Benchmark for C5H11NO (P21/c)

Volume. Calculations give 7.93 Å³/atom with r2SCAN+rVV10. In the lab it is 8.53 Å³/atom (150 K, diffraction).